DFT results

Q: What does MS-PBEl give for zincblende zinc monosulfide (+1% biaxial strain in the (110) plane)?
A: The volume is 20 Å³ per atom.
Measurements on unstrained ZnS (F-43m) find a volume of 19.09 Å³/atom (diffraction).

Task: estimate the PET-OMat-S+D3(BJ) (machine-learned potential) result for CsBrF6 (space group R-3m) (+1.5% biaxial strain in the (11-20) plane).
Answer: volume 20 Å³ per atom
Measurements on unstrained CsBrF6 (R-3) find a volume of 17.48 Å³/atom (diffraction).

Task: estimate the HSE06 result for MnReAl$_{10}$ (space group Imm2).
Answer: volume 14 Å³ per atom

Task: estimate the BEEF-vdW result for Al$_6$P$_5$As (space group P3m1).
Answer: volume 21 Å³ per atom

Q: What does WC give for Ca$_2$MgH$_6$ (space group P-3m1)?
A: The volume is 10 Å³ per atom.

Q: What does rVV10 give for 1T-stannic selenide (space group P-3m1) (at 4 GPa)?
A: The volume is 25 Å³ per atom.
As measured, SnSe2 (P-3m1) at ambient pressure has a volume of 25.74 Å³/atom (diffraction).

Q: What does PET-OMAD-S (machine-learned potential) give for Cd2MgHg2ZnS6 (space group Cm)?
A: The volume is 24 Å³ per atom.

Q: What does SCAN+rVV10 give for ZnHgTi$_2$O$_6$ (space group R3) (+1.2% uniaxial strain along [0001])?
A: The volume is 11 Å³ per atom.

Q: What does MACE-MPA-0 (machine-learned potential) give for Ni$_6$Ge$_2$Si (space group P-62m)?
A: The volume is 12 Å³ per atom.

Task: estimate the PBEsol result for BaAg$_2$TiF$_8$ (space group P2/m) (+1.5% biaxial strain in the (100) plane).
Answer: volume 16 Å³ per atom

Task: estimate the HSE06 result for Cd3SnSe4 (space group I-42m) (-1% uniaxial strain along [100]).
Answer: volume 31 Å³ per atom

Q: What does PET-OMat-S+D3(BJ) (machine-learned potential) give for CsBiTe$_2$ (space group R3m)?
A: The volume is 40 Å³ per atom.